DFT results

Calculations on a (010)-oriented Cu₂Pt surface (P2₁/m) (4.0 Å film) with MEAM (force field) yield a surface energy γ of 1.7 J/m2. With MACE-MPA-0 (machine-learned potential), we obtain for a neutral B interstitial in half-Heusler LaPtBi (F-43m) (24-atom cell, from the pure elements) a defect formation energy of 2.9 eV. With PBE, we obtain for a neutral indium vacancy in Ga₃InN₄ (Amm2) (under -0.5% of biaxial strain in the (010) plane ({110} on the underlying cubic axes), 32-atom cell) an average displacement of first-nearest-neighbor atoms away from the defect site of 0.051 Å and a maximum host-atom displacement of 0.118 Å. Calculations on the (001) surface of PdTe2 (Pa-3) (6.8 Å film) with PBEsol (remark: doubtful: it includes the strain energy of another functional's geometry) yield a surface energy γ of 0.4 J/m2. Calculations on a (112̄0)-oriented AgCo surface (P6̄m2) (8.1 Å film) with PBE yield a surface energy γ of 0.9 J/m2. With PBE0, we obtain for Ga substituting for Ti in TiO2-II (Pbcn) (25% Ga) (remark: doubtful) a computed largest energy gap near the Fermi level of 2.158 eV. As measured, TiO2 (Pbcn) has a band gap of 3.18 eV (powder, nanostructure, valence-loss EELS and UV-VIS diffuse reflectance). With HSE06@PBE, we obtain for the (112̄0) face of cesium dichloroiodide (CsICl₂) (R3̄m) (9.0 Å film) a computed bandgap of 3.2 eV. Calculations on a (112̄0)-oriented NNaSn surface (P6₃mc) (5.0 Å film) with PBEsol yield a surface energy γ of 0.9 J/m2. Calculations on a (112̄0)-oriented As₂Ga₅P₃ surface (R3m) (7.8 Å film) with revTPSS yield a VBM depth below vacuum of 5.2 eV. With LAK, we obtain for Cd₁₂S₉Se₂Te (P31m) an average electron effective mass of 0.16 mₑ. With PBEsol, we obtain for BrCaPSr (P4/mmm) a volume of 27 A^3/atom. With SevenNet-l3i5 (machine-learned potential), we obtain for Mg2InGa3O8 (R-3m) an elastic constant C44 of 58.09 GPa, a Poisson's ratio (Voigt–Reuss–Hill average) of 0.309, a polycrystalline P-wave velocity of 6.771 km s⁻¹, a polycrystalline shear wave velocity of 3.557 km s⁻¹ and a Θ_D (elastic) of 526.1 K. Calculations on CrN₆Nb₂Ta₃ (P3) with PBEsol (remark: doubtful) yield a maximum site-projected spin moment of 1.235 Bohr magnetons. With r²SCAN, we obtain for the (010) face of silica (SiO₂) (Pna2₁) (10.7 Å film) a VBM depth below vacuum of 8.3 eV. In experiments on SiO2 (amorphous), the ionisation energy is 9.4 eV. With rev-vdW-DF2, we obtain for an atomically thin sheet of CdCl2-type nickel(II) chloride (1 layer) a cleavage energy E_cl of 0.2 J/m2. With HSE06, we obtain for an atomically thin sheet of Mo₃S₈W a computed bandgap of 2.3 eV.